{"compound": "Lu2CaPo4", "space_group": "Imma, #74", "method": "DFT-HSE06", "calculated direct band gap [eV]": 1.01}
{"compound": "Au2Ba3O6", "space_group": "Pmmm, #47", "method": "DFT-HSE06", "calculated direct band gap [eV]": 3.57}
{"compound": "double perovskite ReSr2LiO6", "space_group": "Fm-3m, #225", "method": "DFT-HSE06", "calculated direct band gap [eV]": 3.15}
{"compound": "Cd3PI3", "space_group": "Pm", "method": "DFT-HSE06", "calculated direct band gap [eV]": 2.31}
{"compound": "Hg3Te2F2", "space_group": "I213, #199", "method": "r²SCAN+rVV10", "calculated direct band gap [eV]": 2.17}
{"compound": "KNa2As", "space_group": "Pmmn", "method": "DFT-HSE06", "calculated direct band gap [eV]": 0.68}
{"compound": "LiAlP2S6", "space_group": "P-31c", "method": "DFT-HSE06", "calculated direct band gap [eV]": 3.78}
{"compound": "In2DyLiCl6", "space_group": "R3, #146", "method": "DFT-r2SCAN", "remark": "4f levels left out", "calculated direct band gap [eV]": 3.98}
{"compound": "GaAsO4", "space_group": "I41md, #109", "measured": "GaAsO4 (hexagonal, P3121): density = 4.2 g/cm³ (calculated from X-ray cell)", "method": "DFT-HSE06", "calculated direct band gap [eV]": 2.53, "mass per unit volume [g/cc]": 6.09, "energy above the lowest-energy combination of other phases [meV per atom]": 106}
{"compound": "GeCl2", "space_group": "Pnma, #62", "method": "DFT-HSE06", "calculated direct band gap [eV]": 3.92}
{"compound": "AlCdCl4", "space_group": "C2/m, #12", "method": "DFT-HSE06", "calculated direct band gap [eV]": 3.94}
{"compound": "LiI3·2H2O", "space_group": "P1", "method": "DFT-HSE06", "calculated direct band gap [eV]": 2.67}
{"compound": "HgBaO2", "space_group": "R-3m, #166", "method": "r²SCAN+rVV10", "calculated direct band gap [eV]": 3.00}
{"compound": "C5H4O3N4", "space_group": "P1, #1", "method": "HSE06+D3", "calculated direct band gap [eV]": 4.08, "mass per unit volume [g/cc]": 1.82, "energy above the lowest-energy combination of other phases [meV per atom]": 72}
{"compound": "K4Ge2SiTe6", "space_group": "P1, #1", "method": "DFT-r2SCAN", "calculated direct band gap [eV]": 1.68}
{"compound": "Sr2GeS4", "space_group": "P21/m, #11", "method": "DFT-HSE06", "calculated direct band gap [eV]": 3.48}
{"compound": "BeCuF4", "space_group": "Pnma, #62", "method": "DFT-HSE06", "calculated direct band gap [eV]": 4.49}
{"compound": "Sn3S2Cl2", "space_group": "R-3m, #166", "method": "DFT-HSE06", "calculated direct band gap [eV]": 0.86}
{"compound": "Mg2PoI2", "space_group": "R-3m, #166", "method": "HSE06+D3", "calculated direct band gap [eV]": 2.64, "mass per unit volume [g/cc]": 5.63, "energy above the lowest-energy combination of other phases [meV per atom]": 22}
{"compound": "HfLiON", "space_group": "Pmmn, #59", "method": "DFT-HSE06", "calculated direct band gap [eV]": 1.96, "calculated E_g^SOC [eV]": 1.84, "mass per unit volume [g/cc]": 8.56, "energy above the lowest-energy combination of other phases [meV per atom]": 27}
{"compound": "Zn2(HPO3)2·5H2O", "space_group": "P-1, #2", "method": "DFT-HSE06", "calculated direct band gap [eV]": 7.11}
{"compound": "CaGeP2S6", "space_group": "P21/c, #14", "method": "DFT-HSE06", "calculated direct band gap [eV]": 3.21}
{"compound": "ZnGeCl4", "space_group": "P21/c, #14", "method": "DFT-HSE06", "calculated direct band gap [eV]": 4.76}
{"compound": "tetragonal CsAuI3 perovskite", "space_group": "I4/mmm", "measured": "band gap = 1.31 eV (mixed-valence double perovskite, direct)", "method": "DFT-HSE06", "calculated direct band gap [eV]": 0.80}
{"compound": "Cu2MgS2", "space_group": "P-3m1", "method": "DFT-r2SCAN", "calculated direct band gap [eV]": 1.52}
{"compound": "δ-BiB3O6", "method": "DFT-HSE06", "calculated direct band gap [eV]": 5.46}
{"compound": "HfBa2O4", "space_group": "Pnma, #62", "method": "DFT-HSE06", "calculated direct band gap [eV]": 4.60}
{"compound": "K2ThI6", "space_group": "P-31m", "method": "DFT-HSE06", "calculated direct band gap [eV]": 4.34}
{"compound": "Li2TeI6", "space_group": "R-3, #148", "method": "r²SCAN+rVV10", "calculated direct band gap [eV]": 2.20}
{"compound": "Zn4KAs3", "space_group": "R-3m, #166", "method": "DFT-HSE06", "calculated direct band gap [eV]": 0.69}
{"compound": "NaHSe", "space_group": "Pmc21, #26", "method": "DFT-HSE06", "calculated direct band gap [eV]": 3.12}
{"compound": "defect chalcopyrite In2HgSe4", "measured": "band gap = 1.45 eV", "method": "DFT-HSE06", "calculated direct band gap [eV]": 1.46}